First-principles data

Formula; Space group; System; Method; Remark; Result; lab value
TiO; Pm-3m; -; DFT-r2SCAN; -; volume 11.1 Å^3/atom; TiO (Fm-3m): volume = 9.89 Å³/atom (diffraction)
CdHgSeTe; Pmm2, No. 25; -; r2SCAN+rVV10; -; E_f -0.39 eV/atom; -
F7LaNb; P21, No. 4; -; r2SCAN+rVV10; -; "D_calc 4.09 g/cm^3; E_hull (compound itself excluded from the hull) 47 meV per atom; cohesive energy of the solid 5.71 eV/atom"; -
AlAsF6; R-3; -; r2SCAN+rVV10; -; bulk modulus 41 GPa; -
Mo5P3; Amm2, No. 38; -; r2SCAN+rVV10; -; "D_calc 8.03 g/cm^3; E_hull (compound itself excluded from the hull) 264 meV per atom; cohesive energy of the solid 5.37 eV/atom; total density of states (TDOS) at EF 0.54 per eV per atom"; -
Si3Ti; Imma, No. 74; -; DFT-r2SCAN; -; magnetization M 0.00 μB per atom; -
FNbO3Sn; P21/c, No. 14; -; DFT-HSE06; -; "theoretical lowest direct bandgap 2.99 eV; D_calc 5.37 g/cm^3; E_hull (compound itself excluded from the hull) 17 meV per atom"; -
AlCoFeLi2S5; P1, No. 1; -; DFT-r2SCAN; -; volume 19.5 Å^3/atom; -
La2OSe4Si; P21, No. 4; spin polarisation off; r2SCAN+rVV10; -; E_f -2.10 eV/atom; -
Mo2MnRu3Al2; Pn-3m; -; DFT-r2SCAN; -; "largest atom-resolved magnetic moment 3.19 μB; saturation magnetization 0.00 T; modulus of the electron spin polarization P(EF) 0.00 %; FM stabilisation energy against the most favourable competing order -46 meV per magnetic atom"; -
MoNO7Se; P21, No. 4; -; r2SCAN+rVV10; -; volume 13.6 Å^3/atom; -
GaNbO6W; P21/c, No. 14; -; DFT-r2SCAN; -; theoretical lowest direct bandgap 0.63 eV; -
Cu3O3Sc; P2/c, No. 13; -; PET-MAD, harmonic, on a structure that the potential relaxed and DFT didn't; -; "minimum optical mode frequency at Γ from a machine-learning force field (MLFF, imaginary modes negative) 14 cm⁻¹; highest Γ-point phonon frequency without LO-TO splitting (machine-learning potential) 734 cm⁻¹; lowest phonon frequency at cell-doubling wavevectors from a machine-learning potential (negative if imaginary) 7 cm⁻¹; frequency of the most unstable phonon mode with a machine-learned interatomic potential (negative, or 0 if all modes are stable) 0 cm⁻¹; maximum phonon frequency (machine-learning potential) 734 cm⁻¹; first moment of the normalised phonon DOS from a machine-learned potential 293 cm⁻¹"; -
Ag2Pd; P-3m1, No. 164; -; DFT-r2SCAN; -; "D_calc 10.91 g/cm^3; cohesive energy of the solid 3.34 eV/atom; total density of states (TDOS) at EF 0.354 per eV per atom"; -
BaGeTeO6; P312; -; derived from AFQMC on cohesion (with the RPA's size correction); -; electron correlation contribution to the cohesive energy 2.27 eV/atom; -
AgBi4In3Mg; P-43m, No. 215; -; r2SCAN+rVV10; -; "D_calc 7.16 g/cm^3; E_hull (compound itself excluded from the hull) 81 meV per atom; cohesive energy of the solid 2.58 eV/atom; total density of states (TDOS) at EF 0.07 per eV per atom"; -
Ba2ORb2Te2; I4/mmm, No. 139; -; DFT-HSE06; -; "theoretical lowest direct bandgap 3.37 eV; theoretical E_gap with SO coupling 3.12 eV"; -
PrCo2Al8; Pbam; -; DFT-r2SCAN; -; volume 16.1 Å^3/atom; -
AsOYZn; P4/nmm, No. 129; -; r2SCAN+rVV10; -; E_f -2.06 eV/atom; -
GdInO2; P3m1; -; DFT-r2SCAN; the magnetic order is undecided; "largest atom-resolved magnetic moment 6.87 μB; saturation magnetization 0.00 T; modulus of the electron spin polarization P(EF) 0.00 %; FM stabilisation energy against the most favourable competing order -4 meV per magnetic atom"; -
Ge3InN3; P21/c, No. 14; -; DFT-r2SCAN; -; E_f -0.03 eV/atom; -
CoGaMn; P-3m1, No. 164; -; DFT-r2SCAN; -; "rigidity modulus 65 GPa; tensile modulus 168 GPa"; -
BaFe2Se4; I422; -; DFT-r2SCAN; -; "D_calc 4.77 g/cm^3; cohesive energy of the solid 4.10 eV/atom"; -
(001)-oriented Be2Nb2O7 surface; P-1, No. 2; -; DFT-PBEsol; -; surface energy γ 0.75 J/m^2; -